Simulation summary

Compound	Symmetry	Method	Volume per atom [Å^3/atom]	expt.
RbFe6Co14Ga10	P-4m2	DFT (r2SCAN)	13.6	-
Cd5H2F12	C2/m	HSE06+D3	12.7	-
Hf2MnAl3	R-3m	DFT (r2SCAN)	16.9	-
δ-LiV2O5	Cmcm	PBE0	12.6	volume = 12.53 Å³/atom (diffraction)
NaSn6Ge24MoTe32	Cm	r2SCAN+rVV10	28.3	-
GeSi38BC39As	P1	DFT (r2SCAN)	10.4	-
Tl2BiO(BO3)	P-1	DFT (r2SCAN)	18.7	-
Zn(HF)F2·H2O	Cmc21	HSE06+D3	9.5	-
Sm2DyAu3Sb4	I-42d	DFT (r2SCAN)	24.7	-
Ba2MgO2Cl2	I4/mmm	DFT (r2SCAN)	20.4	-
Sr10O(AsO4)6	P-6	hybrid DFT (HSE06)	16.1	-
KTi8Nb4TlPb2Sn3	C2/m	r2SCAN+rVV10	20.7	-